Computed values

| Crystal | Space group | System | Theory | Remark | Result | measured |
|---|---|---|---|---|---|---|
| CaMg3 | Pm-3m, cubic | on the lattice of Mg3Y | DFT-r2SCAN | - | density of states within about 0.2 eV of the Fermi energy 0.566 states/eV per atom | - |
| AlPd2La | Pmmn, orthorhombic | on the lattice of SrPd2Al | DFT-r2SCAN | - | average distance from each atom to its closest neighbor 2.715 angstrom; La-site bond length averaged over the 14 nearest neighbours 3.423 angstrom | - |
| CaBaAs2 | P-6m2, hexagonal | - | PET-OMAD-S (machine-learned potential) | without LO-TO splitting | ω_max(Γ) 217 cm-1 | - |
| Be2SSe | P-4m2, tetragonal | - | DFT-HSE06 | - | computed direct gap E_g,dir 3.657 eV | - |
| AlGa2PAs2 | I-4m2, tetragonal | -0.8% biaxial strain in the (001) plane | GFN1-xTB (tight binding) | - | E_strained − E_unstrained 0.833 meV/atom; average in-plane stress (σ_xx + σ_yy)/2 (tensile > 0) -0.747 GPa | - |
| MgCN2 | P63/mmc, hexagonal | -2.4% uniaxial strain along [1-100] | DFT-HSE06 | - | lattice constant a 3.215 angstrom; lattice parameter c 9.431 angstrom; calculated density 2.492 g/cm³; average distance from each atom to its closest neighbor 1.458 angstrom; minimum distance from N to its nearest neighbors 1.221 angstrom; longest N–neighbour distance in the first coordination sphere 1.221 angstrom | - |
| Ta2Mn2IrRh3 | Fmmm | - | PBEsol+DMFT | - | computed band gap E_g 0.0 eV | - |
| enargite Cu3AsS4 | - | +1% biaxial strain in the (100) plane | DFT-PBEsol | - | computed band gap E_g 0.0 eV | unstrained Cu3AsS4 (Pmn21): band gap = 1.24 eV |
| In2RuLi | Fm-3m, cubic | - | DFT-PBEsol | - | volume 17 Å3/atom | volume = 16.69 Å³/atom (diffraction) |
| SnZrS2Te2 | P3m1, trigonal | - | HSE06+D3(BJ) | - | volume 25 Å3/atom | - |
| Al3Sc3P2O6 | C2/m, monoclinic | - | DFT-r2SCAN | - | calculated density 3.476 g/cm³; average distance from each atom to its closest neighbor 2.034 angstrom; lattice constant a 10.15 angstrom; lattice parameter b 6.449 angstrom; lattice parameter c 6.002 angstrom; lattice angle β of the conventional cell 114.6 deg | - |
| Cu3AuCa2 | Cm, monoclinic | - | DFT-PBEsol | - | lowest ω_opt(Γ) (< 0 if imaginary) 80.99 cm-1; electron-phonon coupling parameter 0.192; electron mean free path λ (300 K) 16.90 nm | - |
| ZnS | P3m1, trigonal | +2.4% biaxial strain in the (0001) plane | DFT-PBEsol | without LO-TO splitting | ω_max(Γ) 330 cm-1 | unstrained ZnS (F-43m): highest zone-centre phonon = 277 cm⁻¹ (Raman scattering at room temperature) |
| MgZnIn4O8 | F-43m | -2.25% uniaxial strain along [111], other dimensions held | r2SCANh+SOC | - | computed band gap E_g 3.1 eV | - |
| In3Al3P2Sb4 | P3m1 | - | MACE-MPA-0 (machine-learned potential) | without LO-TO splitting | ω_max(Γ) 389 cm-1 | - |
| Pt2Y2La2O | I4/mmm, tetragonal | - | DFT-r2SCAN | - | calculated density 8.804 g/cm³; average distance from each atom to its closest neighbor 2.581 angstrom; lattice constant a 4.707 angstrom; lattice parameter c 14.68 angstrom; Pt-site bond length averaged over the 9 nearest neighbours 3.166 angstrom | - |